DFT results

crystal; space group; case; theory; remark; result; observed
L12 Pt3In; Pm-3m; Nb substituting for In, 1 in 8; GGA-PBEsol; doubtful; substitution energy -2.05 eV; -
W₂Mo₃S₆Se₄; Cm, no. 8; freestanding sheet, thickness of 2 layers; HISS+SOC; -; calculated bandgap energy 1.74 eV; -
Os2B3; P63/mmc; (10-10) surface, 7.6 Å film; r²SCAN; -; calculated bandgap energy 0.00 eV; -
FeGa; R-3m, no. 166; Al_Ga (site 3 of 3), 1 out of 13; GGA-PBEsol; -; "a 12.24 angstrom; c-axis lattice parameter 7.569 angstrom; mean dopant–neighbour distance over the 13 closest atoms 2.715 angstrom; volume change per atom -0.201 %"; -
CoNiGe4; Fmmm; -; GGA-PBEsol; -; density of states within about 0.4 eV of the Fermi energy 0.393 states/eV per atom; -
La₂Au₃Zn₆; P31m, no. 157; v_La⁰, 33-atom supercell, elemental reference states; BEEF-vdW; doubtful: it includes the strain energy of another functional's geometry; formation energy E_f 2.62 eV; -
NbNiSn; F-43m; (110) surface, 10.5 Å film; GGA-PBEsol; -; electron work function 4.64 eV; -
Ta₂Si; I4/mcm, no. 140; Ti_Si, 1 out of 8; MS-B86bl; doubtful: it includes the strain energy of another functional's geometry; substitution energy 3.01 eV; -
ZrO₂; P4₂/nmc, no. 137; Ba_Zr, 1 out of 16; r2SCAN+SOC; -; "calculated largest spacing between adjacent energy levels near the Fermi level 4.269 eV; calculated HOMO-LUMO energy gap ΔEHL 4.269 eV"; undoped ZrO2 (tetragonal, P42/nmc): band gap = 5.8 eV
Nb₂VAu₂; I4/mmm, no. 139; Ti_V, 1 out of 5; r²SCAN; -; density of states within about 0.4 eV of the Fermi energy 0.711 states/eV per atom; -
Sc₂CrF₈; C2/m, no. 12; -; r²SCAN; -; calculated bandgap energy 1.25 eV; -
Zr₁₂O₃N; P312, no. 149; -; GGA-PBEsol; -; volume 17.5 A^3/atom; -
Hf₉TiIn₂; P4/mmm, no. 123; Inᵢ⁰, 24-atom supercell, elemental reference states; SevenNet-l3i5 (machine-learned potential); -; formation energy E_f 2.55 eV; -
K2MgSnTe4; I-42m; -; r²SCAN; -; "a 8.736 angstrom; c-axis lattice parameter 7.322 angstrom"; -
Cu₂SiS₃; Fdd2, no. 43; I_S (site 3 of 3), 1 out of 12; HSE12; -; "calculated largest spacing between adjacent energy levels near the Fermi level 1.284 eV; calculated HOMO-LUMO energy gap ΔEHL 1.284 eV; net spin magnetic moment per cell 1 μ_B; maximum atom-resolved spin moment 0.175 μ_B"; undoped Cu2SiS3 (Cc): band gap = 2.56 eV (powder)
Pt₃Al; I4/mcm, no. 140; Li_Al, 1 out of 8; GGA-PBEsol; -; substitution energy 1.56 eV; -
La₂ZrRh₄Sb₃; P-4m2, no. 115; Sbᵢ⁰, supercell of 30 atoms; HSE; -; density of states within about 0.4 eV of the Fermi energy 0.471 states/eV per atom; -
LaPdGaAl; R3m; -; vdW-DF2; -; density of states within about 0.4 eV of the Fermi energy 0.720 states/eV per atom; -
PtAg; Pmmn, no. 59; -; LDA; -; "density of states within about 0.2 eV of the Fermi energy 0.470 states/eV per atom; Fermi-surface average of vF 6.938 10⁵ m/s"; -
Fe₂Co₃Ge(10-10) surface; P-3m1, no. 164; 3.4 Å thick layer; HSE; -; magnetization M 1.96 Bohr magnetons per atom; -
KCu₃Se₂; C2/m, no. 12; v_Se⁰ (4-fold site), 36-atom supercell, elemental reference states; PET-OMAD-S (machine-learned potential); -; formation energy E_f 2.10 eV; -
LaCu₂Sb₂; Cmme, no. 67; -; r²SCAN; -; "a 6.574 angstrom; b lattice parameter 6.616 angstrom; c-axis lattice parameter 10.10 angstrom"; -
Mg₅Si₃; I4/mcm, no. 140; -; r²SCAN; -; density of states within about 0.4 eV of the Fermi energy 0.291 states/eV per atom; -
CaB2C2; I4/mcm; -; PET-OMat-S (machine-learned potential); -; bulk modulus B 128 GPa; -
Sr₃Ga₃Al₂; P2₁/m, no. 11; v_Al⁰, supercell of 32 atoms; r2SCAN+SOC; -; density of states within about 0.4 eV of the Fermi energy 0.420 states/eV per atom; -
Ti₄AuZn; P4/mmm, no. 123; -; r²SCAN; -; E_f -0.29 eV per atom; -
V₂Nb₂C₃Si; P3m1, no. 156; Ti_V (site 3 of 4), x_Ti = 25%; HSE; -; density of states within about 0.4 eV of the Fermi energy 0.364 states/eV per atom; -
GaAlP₂; Pmm2, no. 25; -; r²SCAN; -; "a 3.865 angstrom; b lattice parameter 11.60 angstrom; c-axis lattice parameter 5.463 angstrom"; -
Ca3V2O8; C2/m; Sn substituting for V, 1 in 8; HSE; -; "a 10.18 angstrom; b lattice parameter 5.595 angstrom; c-axis lattice parameter 6.713 angstrom; mean dopant–neighbour distance over the 4 closest atoms 1.942 angstrom; volume change per atom 3.053 %"; -
SrRhBi; P21/m; (010) surface, 4.5 Å film; PBEsol+DMFT; -; calculated bandgap energy 0.00 eV; -
CoPt₄Ni₃Si₈; Pm, no. 6; v_Pt⁰ (site 1 of 4), supercell of 32 atoms; vdW-DF2; -; density of states within about 0.4 eV of the Fermi energy 0.279 states/eV per atom; -
Sc₂Ru₃Al(010) surface; Cmmm, no. 65; 6.6 Å thick layer; GGA-PBEsol; -; specific surface energy 2.12 J m-2; -